Compound  Space group  System  Functional  Remark  Result  measured
Ba₂HfNbO₆  P4/mmm, #123  -  GGA-PBEsol  -  unit-cell parameter a 4.117 Å; lattice parameter c 8.246 Å  -
BiSeI  Pnma  (010) surface, 4.2 Å film  GGA-PBE  -  conduction band minimum below the vacuum level 3.96 eV  BiSeI (Pnma): electron affinity 4.1 eV (film, UPS ionisation energy minus the measured optical gap)
WVS₂Se₂  P3m1, #156  neutral Se-on-W antisite defect, 24-atom cell, from the pure elements  r2SCAN+rVV10  doubtful: it includes the strain energy of another functional's geometry  formation enthalpy 5.97 eV  -
TaW2MoN4  P3m1  -  r²SCAN  -  theoretical band gap 0.00 eV  -
Si₃Ge₂Sn  P3m1, #156  -  GGA-PBEsol  -  unit-cell parameter a 4.032 Å; lattice parameter c 9.893 Å; crystallographic density D_x 4.152 g/cm3; mean NN distance 2.418 Å; shortest distance between non-H atoms 2.347 Å  -
B1 CsCl(001) surface  -  13.8 Å film  HSE06@PBE  -  ionization energy 6.79 eV  CsCl (Pm-3m): ionisation energy 7.71 eV (photoelectric threshold)
sinoite (Si₂N₂O)  -  (110) face, 4.7 Å film  GGA-PBE  -  conduction band minimum below the vacuum level 3.18 eV  -
chalcopyrite CuGaSe₂(110) surface  I-42d, #122  4.0 Å film  GGA-PBEsol  -  surface energy γ 0.37 J/m²  -
Mg₂TiGeO₆  R3, #146  Si substituting for Ge, 1 in 4  r2SCAN+rVV10  doubtful: it includes the strain energy of another functional's geometry  energy of substitution -2.92 eV  -
CaAgAs  P-62m, #189  -  GGA-PBEsol  -  formation enthalpy -0.81 eV per atom  -
Zr₃CN₂(10-10) surface  P-3m1, #164  8.5 Å film  optB88-vdW  -  WF 3.85 eV  -
TaPO₅  C2/m, #12  -  MS2  doubtful: it includes the strain energy of another functional's geometry  formation enthalpy -2.56 eV per atom  -